First-principles data

[TM] Ti₄MoWC₄ (Pm, no. 6): cell volume per atom = 11.5 Å3/atom
[r2SCAN+rVV10] niobium diphosphide (C2/m, no. 12), +1.2% [010] uniaxial strain: cell volume per atom = 16.1 Å3/atom
[r2SCAN] Zr₄Mo₄Al₃Ga (Amm2, no. 38): cell volume per atom = 18.1 Å3/atom
[LDA] GaBNAs (P-6m2): cell volume per atom = 15.5 Å3/atom
[LDA] BiSbSe₃ (Pmn2₁, no. 31): cell volume per atom = 26.6 Å3/atom
[HSE06] RbNaAg₂Se₂Te₄ (C2, no. 5): cell volume per atom = 33.0 Å3/atom
[PBEsol] BaSr3O4 (Pm-3m), at 6 GPa: cell volume per atom = 16.9 Å3/atom
[HSE06] PbZn₄S₄Te (R3m, no. 160): cell volume per atom = 24.2 Å3/atom
[r2SCAN] NaAuP2 (Cm) (remark: doubtful: it relaxed to a cell whose proportions differ from the given one's by over 8%): cell volume per atom = 23.0 Å3/atom
[PBEsol] TaMoIr2 (Cmmm): cell volume per atom = 15.1 Å3/atom
[MACE-MPA-0 (machine-learned potential)] CaBO₃ (P1, no. 1): cell volume per atom = 12.5 Å3/atom
[PET-OMAD-S (machine-learned potential)] Ti3Au (P4/mmm), +1% biaxial strain in the (001) plane: cell volume per atom = 16.5 Å3/atom; vs experiment: unstrained Ti3Au (Pm-3m): volume = 17.83 Å³/atom (diffraction)
[r2SCAN+D3(BJ)] C₂H₆Zn (P2₁/c, no. 14), 1 GPa: cell volume per atom = 8.6 Å3/atom
[r2SCAN] HfNb₂V₃N₆ (P312, no. 149) (remark: doubtful): cell volume per atom = 10.2 Å3/atom
[CHGNet 0.3.0 (machine-learned potential)] Pb₄CdSTe₄ (R-3m, no. 166), 8 GPa: cell volume per atom = 28.0 Å3/atom
[MACE-MPA-0 (machine-learned potential)] Mg2Rh4AlSi (P4/mmm): cell volume per atom = 13.9 Å3/atom